Simulation summary

crystal & space group & system & theory & remark & result & lab value \\
\hline
MgHfNi$_4$ & F$\bar{4}$3m & - & DFT (r2SCAN) & - & formation energy per atom -0.38 eV per atom & - \\
SrY$_2$Te$_4$ & P2/m & - & SevenNet-0 (machine-learned potential) & - & bulk modulus B 28 GPa & - \\
In$_4$GeS$_3$ & I4/mmm & +1% [100] uniaxial strain & HSE12 & - & density of electronic states g(E) within roughly 0.2 eV on either side of the Fermi level 0.217 states/eV per atom; strain energy 0.651 meV/atom; stress along the uniaxial loading direction (positive for tension) 0.879 GPa & - \\
Nb$_3$VSi$_2$C$_2$ & P3m1 & - & DFT (r2SCAN) & - & phonon-limited in-plane resistivity ρ$_{ab}$ at room temperature 26.53 uOhm cm; e-ph resistivity at room temperature (I ∥ c) 18.42 uOhm cm; λ 0.377; electron mean free path at room temperature 7.909 nm & - \\
AuAg & Pmma & - & HSE12s & - & calculated band gap 0.00 eV & - \\
KIrTe2 & P63/mmc & - & SCAN & - & m$_e$* 0.27 m_0 & - \\
As2O3 & P31c & - & DFT (r2SCAN) & - & lattice constant c 5.622 angstrom; D$_{calc}$ 4.256 g cm⁻³; avg. NN distance r$_{NN}$ 1.798 angstrom; shortest O–neighbor distance in the first coordination shell 1.795 angstrom; longest O–neighbour distance in the first coordination sphere 1.850 angstrom & As2O3 (amorphous): density 3.7026 g/cm³ \\
VPd$_2$ & Immm & - & r2SCAN+SOC & - & atomic volume 14.1 Å³/atom & volume 14.18 Å³/atom (diffraction) \\
CsYHgF6 & P312 & +2% uniaxial strain along [0001], other dimensions held & DFT (PBEsol) & - & static ε$_r$ 7.5 & - \\
Y$_2$AgGe & Amm2 & - & AM05 & - & formation energy per atom -0.63 eV per atom & - \\
HfRuI$_6$ & P$\bar{3}$1m & - & rVV10 & - & formation energy per atom -0.94 eV per atom & - \\
MgCN$_2$ & R$\bar{3}$m & +1% [0001] uniaxial strain & DFT (PBEsol) & - & frequency of the lowest Γ-point optical mode (negative values denote imaginary frequencies) 252.9 cm-1 & - \\
LaAuSi2 & R-3m & - & DFT (r2SCAN) & - & density of electronic states g(E) within roughly 0.2 eV on either side of the Fermi level 0.165 states/eV per atom; mean Fermi speed 4.957 10⁵ m/s; orientationally averaged unscreened plasma frequency 2.258 eV; basal-plane Drude plasma energy ħω_p 2.381 eV; Drude plasma energy ħω_p along the c axis 1.990 eV; direction-averaged ρλ 54.06 10⁻¹⁶ Ω m² & - \\
Mo2IrZn & P4/mmm & - & RPA@PBEsol & doubtful: it includes the strain energy of another functional's geometry & formation energy per atom 0.03 eV per atom & - \\
antiperovskite Sr3SnO & Pm-3m & +1.2% biaxial strain in the (001) plane & DFT (r2SCAN) & without LO-TO splitting & maximum zone-center phonon frequency (no LO-TO splitting) 261 cm-1 & - \\
LaOH & F$\bar{4}$3m & - & RPA@r2SCAN & - & formation energy per atom -2.32 eV per atom & - \\
SrFe$_2$PAs & I4mm & - & DFT (r2SCAN) & - & atomic volume 17.2 Å³/atom & - \\
Sc$_3$Ni$_2$Hg & P4/mmm & in the unit cell of Sc$_3$Ni$_2$Zn & DFT (PBEsol) & without LO-TO splitting & maximum zone-center phonon frequency (no LO-TO splitting) 305 cm-1 & - \\
pyrite-type RuS$_2$ & Pa$\bar{3}$ & at p = 6 GPa & DFT (r2SCAN) & - & atomic volume 14.4 Å³/atom & RuS2 (Pa-3) at ambient pressure: volume 14.72 Å³/atom (diffraction) \\
Ni$_6$InSn$_5$ & R32 & - & r2SCAN+rVV10 & - & density of electronic states g(E) within roughly 0.4 eV on either side of the Fermi level 0.489 states/eV per atom & - \\
Ti$_2$TaVC$_2$ & Cm & - & hybrid DFT (HSE06) & - & calculated band gap 0.00 eV & - \\
HfTiMoPt & I4/mmm & - & DFT (r2SCAN) & - & atomic volume 16.9 Å³/atom & - \\
Pb$_4$HgSe$_2$Te$_3$ & R3m & - & rev-vdW-DF2 & - & m$_e$* 0.17 m_0 & - \\
In$_3$Ga$_5$P$_8$ & P3m1 & - & DFT (PBEsol) & - & bulk modulus B 76 GPa & - \\
CoCu$_2$Sn$_2$ & P$\bar{6}$m2 & - & DFT (PBEsol) & - & formation energy per atom -0.09 eV per atom & - \\
NaScCdF$_6$ & P3 & - & hybrid DFT (HSE06) & - & frequency of the lowest Γ-point optical mode (negative values denote imaginary frequencies) 55.62 cm-1 & - \\
hcp Ti & - & +0.5% [11$\bar{2}$0] uniaxial strain & DFT (PBEsol) & - & atomic volume 16.8 Å³/atom & unstrained Ti (P63/mmc): volume 17.66 Å³/atom (diffraction) \\
WRu$_2$Ni & P4/mmm & +1% [001] uniaxial strain & hybrid DFT (HSE06) & - & frequency of the lowest Γ-point optical mode (negative values denote imaginary frequencies) 100.3 cm-1 & - \\
Ta$_3$MoRu$_4$Au$_4$ & Imm2 & - & DFT (PBEsol) & - & density of electronic states g(E) within roughly 0.4 eV on either side of the Fermi level 0.611 states/eV per atom; highest Gamma-point phonon wavenumber of the calculated cell 227.9 cm-1 & - \\
SiP & R$\bar{3}$m & at p = 1.5 GPa & optPBE-vdW & - & calculated smallest direct gap 1.977 eV & SiP (Cmc21) at ambient pressure: band gap 1.71 eV \\
NbW$_3$Ni$_2$Al$_6$ & R3m & - & DFT (PBEsol) & - & calculated band gap 0.00 eV & - \\
In$_3$GaSeS$_3$ & Pm & - & HISS+SOC & without LO-TO splitting & maximum zone-center phonon frequency (no LO-TO splitting) 369 cm-1 & - \\